| crystal | space group | functional | result | measured |
|---|---|---|---|---|
| orthorhombic manganese monophosphide | - | DFT (r2SCAN) | maximum sphere-projected spin moment 2.25 μB; altermagnetic stabilisation energy, min E_other − min EAM -111 meV per magnetic atom | ordered moment = 1.3 μB (for Mn) |
| BaNiGe3 | I4mm | DFT (r2SCAN) | 11 component of the elastic stiffness tensor in Voigt notation 132 GPa; 12 component of the elastic stiffness tensor in Voigt notation 54.7 GPa; 13 component of the elastic stiffness tensor in Voigt notation 47.3 GPa; 33 component of the elastic stiffness tensor in Voigt notation 128 GPa; 44 component of the elastic stiffness tensor in Voigt notation 51.2 GPa; 66 component of the elastic stiffness tensor in Voigt notation 50.4 GPa | - |